Simulation summary

compound & symmetry & lab value & method & remark & result \\
\hline
cubic yttrium trifluoride & Pm$\bar{3}$m & YF3 (Pnma): volume 11.95 Å³/atom (diffraction) & r²SCAN & - & cell volume per atom 20.6 A^3/atom \\
monoclinic Br6 La1 Na3 & C2 & - & HSE06 & - & calculated smallest valence-to-conduction band separation at the same k-point 5.60 eV \\
orthorhombic Au1 Ge1 Nb1 & Pnma & - & r²SCAN & - & heat of formation -0.13 eV per atom \\
rutile-type ruthenium(IV) oxide & - & - & r²SCAN & - & net magnetization 0.00 μB per atom \\
trigonal Ga2 Li3 Ni1 & P3m1 & - & r²SCAN & - & net magnetization 0.00 μB per atom \\
EuTaCrB6 & Imm2 & - & r²SCAN & the magnetic order is undecided & maximum local magnetic moment 6.57 μ_B; magnetic polarization J 0.00 T; absolute spin polarisation at the Fermi level 0.0 % \\
hexagonal ordered ZrBr$_{0.5}$Cl$_{1.5}$ & P$\bar{6}$m2 & - & HSEsol & - & cell volume per atom 23.1 A^3/atom \\
monoclinic Al1 Li3 Mo2 O6 & C2/m & - & r2SCAN+U & - & cell volume per atom 9.4 A^3/atom \\